Simulation summary

Co3CdN [Pm-3m, cubic], FM by DFT (r2SCAN) -> magnetic moment per atom 0.7 μB/atom
Cr3Fe2PdO8 [C2/m, monoclinic] by DFT (r2SCAN) -> magnetic moment per atom 1.1 μB/atom
RuNi [P3m1, trigonal] by revTPSS -> magnetic moment per atom 0.1 μB/atom
filled skutterudite Co4SnSb12 by DFT-PBE -> magnetic moment per atom 0.0 μB/atom
cubic double perovskite Sr2MnWO6 by AM05 -> magnetic moment per atom 0.5 μB/atom
InCrO3 [R3c, rhombohedral], +2% equibiaxial strain in (10-10) by hybrid DFT (HSE06) -> magnetic moment per atom 0.6 μB/atom
Mn6ZnGeC2 [P4/mmm], +1.5% uniaxial strain along [001], other dimensions held by DFT-PBE -> magnetic moment per atom 0.8 μB/atom
Co2SiGe [P4/mmm, tetragonal], +2% uniaxial deformation along [110] by DFT-PBEsol -> magnetic moment per atom 0.3 μB/atom
MnRuPt3Ni3 [P4mm], +1% biaxial strain in the (001) plane by DFT-PBE -> magnetic moment per atom 1.0 μB/atom
VSnS2Se2, 2D sheet by r2SCAN+rVV10 -> magnetic moment per atom 0.2 μB/atom
HfMn6Sn6 [P6/mmm, hexagonal] by DFT (LDA) -> magnetic moment per atom 1.0 μB/atom
RuRhCo8 [P3m1, trigonal], +2% [11-20] uniaxial strain, lateral dimensions fixed by DFT-PBE -> magnetic moment per atom 1.3 μB/atom
V3MnFeGe3 [P-31m, trigonal] by DFT-PBE -> magnetic moment per atom 0.0 μB/atom
Cs2AgV3F12 [R-3m, rhombohedral] by DFT (r2SCAN) -> magnetic moment per atom 0.3 μB/atom
NiFe [Pm-3m] by DFT-PBE -> magnetic moment per atom 1.8 μB/atom; vs observed: NiFe (alloy, Fm-3m): saturation moment per atom = 1.64 μB (magnetic induction)
TiIn3O6 [R3, rhombohedral] by HSE03 -> magnetic moment per atom 0.1 μB/atom